Calculations on a (010) slab of marcasite-type FeP₂ (8.5-Å-thick slab) with r²SCAN (remark: doubtful) yield a work function of 5.3 eV.
Calculations on a (101̄0)-oriented film of ordered Ta₀.₅Nb₀.₅N (~10 Å thick, outermost N replaced by C) with GGA-PBE yield a density of states within about 0.2 eV of the Fermi level of 0.381 states/eV per atom.
Calculations on indium gallium sulfide (InGaS₃) [#8] with GGA-PBE yield a mean electron effective mass of 0.22 m_e.
Calculations on sodium oxide (Na₂O) [#225] with GGA-PBE yield a volume of 15 Å³/atom. Experimentally, Na2O (Fm-3m) has a volume of 14.25 Å³/atom (diffraction).
Calculations on ordered Bi₂S₁.₅Se₁.₅ [#12] with PBE+D3(BJ) yield a formation energy of -0.4 eV/atom.
With r2SCAN+SOC, we obtain for As substituting for Si (site 1 of 3) in Pt2Ni6GeSi3 [Pm] (1 in 6) (remark: doubtful: it includes the strain energy of another functional's geometry) a substitution energy of 1.2 eV.
With GGA-PBE, we obtain for a strontium substitutional on rubidium in ClO₃Rb [#160] (25% Sr doping) a net spin moment of the cell of 1 μB and a largest spin moment on one atom of 0.098 μB.
Calculations on a (001) slab of B20 GeRu (4.9-Å-thick slab) with GGA-PBE yield a work function of 4.7 eV.
With MACE-MPA-0+D3(BJ) (machine-learned potential), we obtain for BiSbSe3 [R3m] a bulk modulus of 36 GPa.
Calculations on a (100) slab of yttrium rhodium germanide (YRh₂Ge₂) [#139] (6.1-Å-thick slab) with r2SCAN+rVV10 yield a surface energy of 2.0 J/m2.
Calculations on a (100) slab of yttrium scandium indium nitride (YSc₂In₂N₅) [#12] (4.7-Å-thick slab) with r²SCAN yield a work function of 5.1 eV.
Calculations on MnNiGa intermetallic [#194] with LDA yield a density of states within about 0.4 eV of the Fermi level of 0.693 states/eV per atom, a spin polarisation near the Fermi level of -20.84 % and a largest spin moment on one atom of 2.862 μB.
With GGA-PBE, we obtain for CdZnSe2 [P3m1] a volume of 27 Å³/atom.
With HSE06@PBE, we obtain for a (010) slab of Cd₃SeTe₂ [#44] (20.2-Å-thick slab) an ionization energy of 5.7 eV.
Calculations on a neutral missing niobium atom in tantalum niobium vanadium nitride (TaNbVN₃) [#143] (simulation box of 36 atoms) with r²SCAN yield a density of states within about 0.4 eV of the Fermi level of 0.263 states/eV per atom.
Calculations on a (112̄0) slab of hafnium tungsten nitride (HfWN₂) [#187] (7.3-Å-thick slab) with GGA-PBE yield a surface energy of 0.9 J/m2.
With EAM (force field), we obtain for the (111) surface of Fe [Fm-3m] (7.9 Å film) a surface energy of 1.4 J/m2. In experiments on Fe (bcc, Im-3m), the mean surface energy is 2.1 J/m².
Calculations on an ultrathin sheet of 1T-HfS₂ [#164] (2L) with HSE06@PBE yield an ionization energy of 6.9 eV.
Calculations on a sheet of TiSnS4 [C2/m] (2 layers) with LDA (remark: doubtful) yield a density of states within about 0.2 eV of the Fermi level of 0.184 states/eV per atom.
With GGA-PBEsol, we obtain for a (100) slab of cobalt nickel silicide (CoNi₂Si₆) [#71] (7.6-Å-thick slab) (remark: doubtful) a density of states within about 0.2 eV of the Fermi level of 0.236 states/eV per atom.
Calculations on a (112̄0) slab of ordered LiAgCl₁.₅Br₀.₅ [#160] (9.5-Å-thick slab) with GGA-PBEsol yield a calculated band gap of 2.3 eV.
Calculations on strontium lead titanium oxide (SrPbTi₂O₆) [#225] with HSE03 yield a calculated band gap of 3.0 eV. As measured, Pb0.5Sr0.5TiO3 (alloy) has an optical gap of 3.55 eV (film).
With HSE, we obtain for a sheet of BiSb3Se2Te4 [Cm] (2 layers) a calculated smallest direct gap of 0.704 eV.
With SevenNet-l3i5 (machine-learned potential), we obtain for WSiGe [P3212] a volume of 14 Å³/atom.